Simulation summary

[DFT (r2SCAN)] lithium metatitanate (Li2TiO3) [Pmmn]: computed smallest direct band-gap energy E_g,dir = 3.23 eV
[hybrid DFT (HSE06)] LiTa(BO3)2 [R-3]: computed smallest direct band-gap energy E_g,dir = 5.85 eV, calculated density = 5.07 g/cm^3, decomposition energy ΔE_d (compound minus competing phases) = 70 meV per atom
[hybrid DFT (HSE06)] AlCrO3 [R3c]: computed smallest direct band-gap energy E_g,dir = 4.79 eV
[hybrid DFT (HSE06)] sodamide (NaNH2) [Pmmn]: computed smallest direct band-gap energy E_g,dir = 3.64 eV
[hybrid DFT (HSE06)] berndtite (tin(IV) sulfide) [P-3m1]: computed smallest direct band-gap energy E_g,dir = 2.74 eV [experiment: smallest direct gap 2.88 eV (CdI2 type (C6), direct transition, optical absorption)]
[hybrid DFT (HSE06)] Ba3Hg2O5 [P-3m1]: computed smallest direct band-gap energy E_g,dir = 3.46 eV
[DFT (r2SCAN)] zinc rhodium oxide (ZnRh2O4) [Fd-3m]: computed smallest direct band-gap energy E_g,dir = 1.38 eV [experiment: band gap 2.2 eV (spinel, approximate)]
[hybrid DFT (HSE06)] hexagonal barium titanium sulfide [P63/mmc]: computed smallest direct band-gap energy E_g,dir = 0.18 eV, calculated density = 4.03 g/cm^3, decomposition energy ΔE_d (compound minus competing phases) = 14 meV per atom [experiment: band gap 0.27 eV (lowest infrared absorption edge)]
[hybrid DFT (HSE06)] Rb3TaO4 [P213]: computed smallest direct band-gap energy E_g,dir = 5.27 eV
[hybrid DFT (HSE06)] lithium indium tungstate (LiInW2O8) [C2/c]: computed smallest direct band-gap energy E_g,dir = 4.73 eV, computed fundamental gap including spin–orbit effects = 4.61 eV
[hybrid DFT (HSE06)] LiAu(OH)2 [Pccm]: computed smallest direct band-gap energy E_g,dir = 2.18 eV
[hybrid DFT (HSE06)] K2ZnSnSe4 [I-4]: computed smallest direct band-gap energy E_g,dir = 2.34 eV
[hybrid DFT (HSE06)] Tl2SeCl6 [Fm-3m]: computed smallest direct band-gap energy E_g,dir = 3.28 eV
[hybrid DFT (HSE06)] CsScO2 [P63/mmc]: computed smallest direct band-gap energy E_g,dir = 4.42 eV
[hybrid DFT (HSE06)] Na2SrBe2H8 [R-3m]: computed smallest direct band-gap energy E_g,dir = 5.58 eV
[hybrid DFT (HSE06)] magnesium indium selenide (MgIn2Se4) [Fd-3m]: computed smallest direct band-gap energy E_g,dir = 1.75 eV
[hybrid DFT (HSE06)] Na2ZnSiTe4 [I-4]: computed smallest direct band-gap energy E_g,dir = 2.56 eV
[hybrid DFT (HSE06)] Rb4HfBi2S [Pm]: computed smallest direct band-gap energy E_g,dir = 0.42 eV
[hybrid DFT (HSE06)] Cs2HgF4 [I4/mmm]: computed smallest direct band-gap energy E_g,dir = 5.26 eV
[hybrid DFT (HSE06)] Sb2Se2S [R-3m]: computed smallest direct band-gap energy E_g,dir = 0.16 eV [experiment: Sb2Se2S (alloy, Pnma): band gap 1.25 eV (nanostructure, optical absorption)]
[hybrid DFT (HSE06)] BaAgTeCl [P4/nmm]: computed smallest direct band-gap energy E_g,dir = 2.19 eV
[hybrid DFT (HSE06)] HfPdGe [F-43m]: computed smallest direct band-gap energy E_g,dir = 2.03 eV
[hybrid DFT (HSE06)] CaMn2As2 [P-3m1]: computed smallest direct band-gap energy E_g,dir = 2.16 eV
[r2SCAN+rVV10] CsIF2 [P4/mmm]: computed smallest direct band-gap energy E_g,dir = 1.94 eV
[hybrid DFT (HSE06)] NiSbAs [Cc]: computed smallest direct band-gap energy E_g,dir = 1.10 eV, computed fundamental gap including spin–orbit effects = 0.77 eV
[DFT (r2SCAN)] Cs2TlAs5S9 [P1]: computed smallest direct band-gap energy E_g,dir = 1.52 eV
[hybrid DFT (HSE06)] Lu2WMoN6 [Pc]: computed smallest direct band-gap energy E_g,dir = 2.28 eV, computed fundamental gap including spin–orbit effects = 2.12 eV
[r2SCANh] Li2CaHfS4 [C2]: computed smallest direct band-gap energy E_g,dir = 3.00 eV, calculated density = 3.85 g/cm^3
[hybrid DFT (HSE06)] K2SnAs2S6 [P-3]: computed smallest direct band-gap energy E_g,dir = 2.10 eV
[r2SCAN+rVV10] Ag3GeS3Cl [P21]: computed smallest direct band-gap energy E_g,dir = 1.47 eV
[hybrid DFT (HSE06)] Ga4GeS4 [Pa-3]: computed smallest direct band-gap energy E_g,dir = 2.97 eV
[r2SCAN+rVV10] Ba2HgBr6 [P31m]: computed smallest direct band-gap energy E_g,dir = 2.76 eV